DFT results

rev-vdW-DF2 predicts that WMo3N4 (P-1) has a DOS within ~0.4 eV of EF of 0.439 states/eV per atom.
MACE-MPA-0 (machine-learned potential) predicts that LaAl2BO6 (R32) has a C11 of 190.7 GPa, a C12 of 237.9 GPa, a C13 of 36.07 GPa, a C33 of 264.9 GPa and a C44 of -22.47 GPa.
LAK predicts that Ta5NbSb2 (P-4m2) (-1% biaxial strain in the (001) plane) has a theoretical band gap of 0.0 eV.
rev-vdW-DF2 predicts that CaGeCl4 (P4/nmm) has a me* of 0.67 m_e.
hybrid DFT (HSE06) gives SnSi3Ge4 (Amm2) (-1.2% isotropic strain within the (010) plane) a theoretical band gap of 0.3 eV.
DFT (PBEsol) gives SnGeTe2 (R-3m) (+1.6% biaxial strain in the (0001) plane) a ΔE vs. the undeformed cell of 3.500 meV atom⁻¹ and an average in-plane normal stress (+ tensile, − compressive) of 1.278 GPa.
PBE+U gives Li4ScMn3O8 (C2/m) a formation energy of -2.4 eV per atom.
DFT (PBEsol) predicts that magnesium metasilicate (C2/m) (ε_biax = +2% in the (001) plane, all other strains zero) has a me* of 0.37 m_e.
AM05 predicts that thortveitite-type manganous pyrophosphate has a largest local spin magnetic moment μ_spin of 4.590 μB.
PBEsol0 gives SnGeSe2 (Pm) (+2.4% shear strain between [001] and [010]) (remark: doubtful: the step to a band edge, which was taken from another method's bands, may not hold here) a theoretical band gap of 0.9 eV.
hybrid DFT (HSE06) predicts that SnPtS3Se (P3m1) (-0.8% isotropic strain within the (0001) plane) has a theoretical minimum direct band gap of 2.126 eV.
DFT (r2SCAN) predicts that hexagonal Ni2In (remark: doubtful: the average over energy may be far from the value at the Fermi level itself, and can even change the other way) has a DOS within ~0.2 eV of EF of 0.652 states/eV per atom.
CHGNet 0.3.0 (machine-learned potential) predicts that Ba2TiVS6 (P-3m1) (+1.5% biaxial strain in the (11-20) plane, other dimensions held) has a ΔE vs. the undeformed cell of 2.536 meV atom⁻¹ and an average in-plane normal stress (+ tensile, − compressive) of 1.118 GPa.
MACE-MPA-0 (machine-learned potential) predicts that Pb2ZrSnO6 (Amm2) (+1% isotropic strain within the (001) plane) has a mean atomic volume of 15 Å³ per atom.
MACE-MPA-0 (machine-learned potential) gives antiperovskite Ti3InC (Pm-3m) a formation energy of -0.6 eV per atom.
DFT (PBE) gives GaIn3N4 (Cm) a density ρ of 6.526 g/cm^3, a mean distance to the closest neighbouring atom of 2.075 angstrom, a cell parameter a of 12.82 angstrom, a b-axis lattice constant of 3.487 angstrom, a c-axis lattice parameter of 6.055 angstrom and a lattice parameter β (conventional cell) of 117.9 °.
DFT (PBEsol) gives SnSi7C8 (P3m1) (-1% [0001] uniaxial strain) a minimum optical phonon frequency ω_min at the Γ point (imaginary modes negative) of 77.18 cm⁻¹, a relative permittivity εr (electronic contribution, averaged over directions) of 7.510, a mean long-wavelength refractive index of 2.740 and a ne − no of 0.075.
SCAN gives PdCuNiSn (F-43m) (at 2.5 GPa) a mean atomic volume of 14 Å³ per atom.
rSCAN predicts that liberite (lithium beryllium silicate) (+2.25% [010] uniaxial strain, lateral dimensions fixed) has a theoretical minimum direct band gap of 6.907 eV.
GFN1-xTB (tight binding) gives In2GaAlN4 (P3m1) (P3m1 order with 20% unlike pairs) a mean atomic volume of 15 Å³ per atom.
In the lab, unstrained Al2O3 (α, R-3c) shows a band gap of 8.8 eV (direct). GW (G0W0 from PBE) gives aluminium oxide (R3m) (+2.4% [0001] uniaxial strain, lateral dimensions fixed) a theoretical band gap of 6.2 eV.
HSE03 predicts that a 2D form of W2MoS4Se2 has a theoretical band gap of 2.2 eV.
MACE-MPA-0 (machine-learned potential) predicts that SiGe3 (P3m1) (+1.5% biaxial strain in the (0001) plane, other dimensions held) has a ΔE vs. the undeformed cell of 5.725 meV atom⁻¹ and an average in-plane normal stress (+ tensile, − compressive) of 2.600 GPa.
MACE-MPA-0+D3(BJ) (machine-learned potential) predicts that ZrSnSe4 (P-3m1) (-1.2% isotropic strain within the (0001) plane) has a mean atomic volume of 25 Å³ per atom.
DFT (PBEsol) gives rock-salt vanadium monocarbide a DOS within ~0.2 eV of EF of 0.546 states/eV per atom and a mean carrier speed at the Fermi energy of 4.791 10⁵ m/s.
As measured, BaTiO3 (P4mm) at ambient pressure has a volume of 12.86 Å³/atom (diffraction). optB88-vdW gives tetragonal perovskite barium titanium oxide (under 4 GPa pressure) a mean atomic volume of 13 Å³ per atom.
PET-OMat-S (machine-learned potential) predicts that Hf6CoNi3Si6 (Cm) (remark: without LO-TO splitting) has a highest phonon wavenumber at q = 0 (without LO–TO splitting) of 404 cm⁻¹.
PET-OMat-S (machine-learned potential) gives Hf2ZrCr2N5 (I4/mmm) a formation energy of -1.2 eV per atom.
DFT (PBEsol) predicts that BiMn2SbO6 (R3) has a net spin moment of 0.8 Bohr magnetons per atom.
DFT (r2SCAN) predicts that Ir2CoAl3 (C2/m) (+2.4% [010] uniaxial strain, lateral dimensions fixed) (remark: doubtful) has a DOS within ~0.4 eV of EF of 0.276 states/eV per atom and a spin polarisation near the Fermi level of 42.18 %.
MACE-MPA-0 (machine-learned potential) predicts that KTlI2 (P-3m1) has a formation energy of -1.2 eV per atom.
DFT (PBE) predicts that CaCdZnS3 (P3m1) (+2% biaxial strain in the (0001) plane, other dimensions held) has a ΔE vs. the undeformed cell of 5.948 meV atom⁻¹ and an average in-plane normal stress (+ tensile, − compressive) of 1.977 GPa.